Computed values

At the DFT-r2SCAN level, antiperovskite Sr3GeO in Pnma shows a lattice constant a of 7.166 Å, a lattice constant b of 10.12 Å, a lattice constant c of 7.141 Å, a density of 4.507 g/cm³, a mean distance to the nearest neighbour of 2.691 Å and a shortest distance from Sr to its first shell of neighbours of 2.567 Å. When it is measured, a = 7.15, b = 10.1, c = 7.13 Å (X-ray diffraction, on the paper's own axes).
At the DFT-HSE06 level, Ba2Fe2OSe2Cl2 in I4/mmm shows a largest spin moment on one atom of 3.599 μB.
According to DFT (LDA), K2HgTiSe4 in I-42m has a hole mass (harmonic mean over directions) of 0.924 m_e.
According to PET-OMat-S (machine-learned potential), Ti3MoAl2 in P4/mmm has a shear modulus (Hill average) of 53.28 GPa, a Young's modulus (Hill average) of 139.6 GPa, an elastic constant C11 of 175.1 GPa, an elastic constant C12 of 114.4 GPa, an elastic constant C13 of 95.44 GPa and an elastic constant C33 of 149.3 GPa.
At the PET-MAD-S 1.6+D3(BJ) (machine-learned potential) level, TeAsI in P3m1 shows a lowest optical phonon at the zone centre (negative if imaginary) of 67.36 cm⁻¹.
At the DFT (LDA) level, Cd2SeTe in P-4m2 ([100] axis strained uniaxially by +2%) shows a volume of 30.6 Å³/atom.
According to DFT-PBEsol, La3Ni2S6 in I4/mmm (biaxially strained by -1.2% in the (001) plane) has a density of states within about 0.4 eV of the Fermi level of 0.563 states/eV per atom, an energy relative to the unstrained cell of 3.375 meV/atom and a mean in-plane stress, positive in tension of -2.170 GPa.
According to DFT-HSE06, Ag2GeS3 in Cmc2_1 has a lattice constant a of 11.95 Å, a lattice constant b of 7.057 Å, a lattice constant c of 6.439 Å, a density of 4.705 g/cm³, a mean distance to the nearest neighbour of 2.311 Å and a shortest distance from Ag to its first shell of neighbours of 2.538 Å. Measurements on it find a = 11.788, b = 7.075, c = 6.343 Å (300 K, synchrotron powder XRD, on the paper's own axes) and a density of 4.828 g/cm³ (orthorhombic, calculated from lattice parameters, X-ray).
At the AM05 level, orthorhombic KNbO3 (P = 5 GPa) (remark: doubtful) shows a hole mass (harmonic mean over directions) of 1.455 m_e.
According to DFT-r2SCAN, PbSe2 in Pbcn has a formation energy of -0.34 eV/atom.
At the DD-RSH-CAM level, InAl3PAs3 in Pmm2 ([001] axis strained uniaxially by -1.6%) shows a calculated band gap of 2.00 eV.
According to DFT-r2SCAN, IrIn6O12 in R-3 (-0.5% uniaxial strain along [0001]) has a lattice constant a of 9.526 Å, a lattice constant c of 8.930 Å, a density of 7.617 g/cm³, a mean distance to the nearest neighbour of 2.031 Å, a shortest distance from In to its first shell of neighbours of 2.081 Å and a longest distance from In to its first shell of neighbours of 2.275 Å.